Computed values

## SnCoGe [Pbca, #61]
DFT (PBE) results
lattice constant a: 6.239 Å
b-axis length: 6.279 Å
lattice constant c: 11.56 Å

## ScBi2AlO6 [R3], +1% biaxial strain in the (0001) plane
DFT (PBEsol) results
effective mass of electrons: 0.57 m₀

## Fe2STe, sheet
DFT (PBEsol) results
remark: doubtful: a missing or small moment may come from starting with too little spin, or none
E_f: -0.28 eV per atom

## GeSi4C5 [Cm], +1.5% uniaxial strain along [010]
PET-OMAD-S (machine-learned potential) results
volume: 10.7 Å^3/atom

## BeZnSeTe [Pmm2], +3.6% biaxial strain in the (100) plane
PBE+D3(BJ) results
calculated VBM–CBM gap: 1.07 eV

## Hf6AlSiC4 [P-6m2, #187], at the lattice parameters of Ti6AlSiC4
DFT (PBE) results
⟨d_NN⟩: 2.245 Å
mean radius of the first coordination shell around the hafnium site: 2.180 Å

## PbFe2SnO6 [P4/mmm, #123]
DFT-LDA results
volume: 10.4 Å^3/atom

## LiCu2 [P6/mmm, #191]
PET-OMat-S (machine-learned potential) results
remark: without LO-TO splitting
highest Γ-point phonon frequency: 344 cm-1

## Ba2TiTaO6 [P4/mmm]
DFT (r2SCAN) results
remark: doubtful: it includes the strain energy of another functional's geometry
E_f: -3.31 eV per atom

## ordered Si0.125Ge0.875 [Cm, #8], biaxially strained by -1% in the (010) plane
Tersoff (force field) results
strain energy: 2.539 meV/atom
avg. in-plane stress (+ = tension): -1.858 GPa

## BPO4 [I222], +3% uniaxial strain along [100], other dimensions held
PBE+D3(BJ) results
remark: doubtful
reciprocal of the direction-averaged inverse hole effective mass: 3.506 m₀

## CaCl2 [Fm-3m, #225]
SevenNet-0 (machine-learned potential) results
B_0: 38 GPa

## C [R-3m, #166], biaxially strained by -3% in the (0001) plane
rev-vdW-DF2 results
lattice constant a: 2.391 Å
lattice constant c: 20.38 Å
ρ: 2.371 g cm⁻³
⟨d_NN⟩: 1.381 Å
d_min(C–first shell): 1.381 Å
longest center-to-vertex distance in the C coordination polyhedron: 1.381 Å
experimental value: unstrained C (hexagonal diamond, P63/mmc): density = 3.51 g/cm³ (theoretical density)

## Sn2Si3C2Ge3 [R3m, #160]
DFT (PBEsol) results
density of states N(E) averaged over approximately E_F ± 0.2 eV: 0.147 states/eV per atom

## SrLiSn [P63/mmc, #194], biaxially strained by +1% in the (0001) plane
PBEsol+SOC results
calculated VBM–CBM gap: 0.00 eV

## GeSiO4 [P2/c], -1% biaxial strain in the (001) plane
DFT (PBE) results
volume: 8.6 Å^3/atom

## GdRu2 [Fd-3m, #227], (001)-plane biaxial strain: +2.4%, cell clamped out of plane
DFT-LDA results
⟨d_NN⟩: 2.798 Å
d_min(Gd–first shell): 3.087 Å
longest center-to-vertex distance in the Gd coordination polyhedron: 3.262 Å

## CrTiCN [Pmmm, #47], biaxially strained by +1.2% in the (001) plane
DFT (PBE) results
longest center-to-vertex distance in the C coordination polyhedron: 2.150 Å
strain along the (001) plane normal: -0.448 %

## wurtzite AlSb
HSE06@PBE results
calculated VBM–CBM gap: 1.58 eV
experimental value: AlSb (F-43m): band gap = 1.65 eV (indirect)

## Sr2FeMoO6 [Fm-3m], at 4.5 GPa
DFT (PBEsol) results
calculated VBM–CBM gap: 0.00 eV
experimental value: Sr2FeMoO6 (double perovskite, P4/mmm) at ambient pressure: band gap = 0 eV (metallic, no gap)

## Sc2NF2Br [P-6m2, #187]
DFT (PBEsol) results
E_f: -2.88 eV per atom

## InGa2P3 [Imm2]
DFT (PBEsol) results
lattice constant a: 3.937 Å
b-axis length: 11.83 Å
lattice constant c: 5.595 Å
ρ: 4.425 g cm⁻³
⟨d_NN⟩: 2.381 Å
d_min(Ga–first shell): 2.353 Å

## LuTiTeO6 [P312, #149]
MACE-MPA-0 (machine-learned potential) results
B_0: 149 GPa

## Tl3SbTe3 [R3m, #160]
WC results
remark: doubtful: the gap is so narrow that the bands may be crossed or inverted
calculated VBM–CBM gap: 0.11 eV

## Ga2AlN3 [P3m1, #156]
DFT (PBEsol) results
effective mass of electrons: 0.20 m₀

## AuAlPI [R3m, #160], at the lattice parameters of AuAlPBr
PBE+D3(BJ) results
density of states N(E) averaged over approximately E_F ± 0.2 eV: 0.386 states/eV per atom
Fermi-surface average of v_F: 4.857 10⁵ m/s

## ordered Cd0.5Hg0.5S [P-4m2, #115]
PBE+D3(BJ) results
calculated lowest direct bandgap: 0.266 eV

## rutile SnO2 [P42/mnm]
DFT (PBE) results
volume: 12.5 Å^3/atom
experimental value: volume = 11.92 Å³/atom (diffraction)

## LaPb3 [Pm-3m]
rev-vdW-DF2 results
volume: 31.4 Å^3/atom
experimental value: volume = 29.52 Å³/atom (diffraction)

## KLaC2O6 [Cm, #8], biaxially strained by -1.5% in the (001) plane
PET-MAD-S 1.6 (machine-learned potential) results
strain energy: 1.802 meV/atom
avg. in-plane stress (+ = tension): -1.412 GPa

## La2AlLuO6 [Pm, #6]
DFT (PBE) results
lattice constant a: 5.863 Å
b-axis length: 3.857 Å
lattice constant c: 7.963 Å
ρ: 5.679 g cm⁻³
⟨d_NN⟩: 2.034 Å
angle β between the conventional lattice vectors a and c: 110.8 deg

## ZrTaTi2Si4 [Fmmm, #69]
DFT (PBEsol) results
volume: 15.3 Å^3/atom